DFT results

At the PET-OMat-S (machine-learned potential) level, NiTi (Pnma) shows a cell volume per atom of 13.7 Å^3/atom. Experimentally, NiTi (P21/m) has a volume of 13.73 Å³/atom (diffraction).

At the PBEsol level, ZrPdCuIn (F-43m, #216) shows a cell volume per atom of 16.8 Å^3/atom.

At the PET-OMat-S (machine-learned potential) level, CdHg4SSe4 (I-4m2, #119) shows a cell volume per atom of 29.9 Å^3/atom.

At the SevenNet-l3i5 (machine-learned potential) level, RhGeO4 (Cmmm, #65) shows a cell volume per atom of 10.4 Å^3/atom.

At the r²SCAN level, Cd3HgS2Se2 (R3m, #160) shows a cell volume per atom of 27.2 Å^3/atom.

According to PBEsol, BaPd2GeAs (I4/mmm, #139) has a cell volume per atom of 20.3 Å^3/atom.

At the r²SCAN+SOC level, NbPtGe (Pnma, #62) shows a cell volume per atom of 16.0 Å^3/atom.

At the r²SCAN level, Na3LiPtO4 (Cm) shows a cell volume per atom of 12.6 Å^3/atom.

At the rVV10 level, ScSb3Se4Te2 (Pm, #6) shows a cell volume per atom of 29.2 Å^3/atom.

According to r²SCAN, Al2VO5 (Cmcm, #63) has a cell volume per atom of 10.0 Å^3/atom.

According to PBEsol, Li3TaO4 (C2/m, #12) has a cell volume per atom of 9.3 Å^3/atom. Experiment gives Li3TaO4 (C2/c) a volume of 9.43 Å³/atom (293 K, diffraction).

According to PBEsol, Co3B (Pnma, #62) has a cell volume per atom of 9.0 Å^3/atom. When it is measured, the volume is 9.54 Å³/atom (diffraction).

According to PBEsol, NbAu8 (I4/mmm, #139) has a cell volume per atom of 17.1 Å^3/atom.

According to SevenNet-l3i5 (machine-learned potential), In2MnHfTiS6 (C2) has a cell volume per atom of 22.9 Å^3/atom.

According to PBEsol, TaCu2Al (P4/mmm) has a cell volume per atom of 13.6 Å^3/atom.

According to r²SCAN, MgTaRu2 (Fm-3m, #225) has a cell volume per atom of 15.1 Å^3/atom.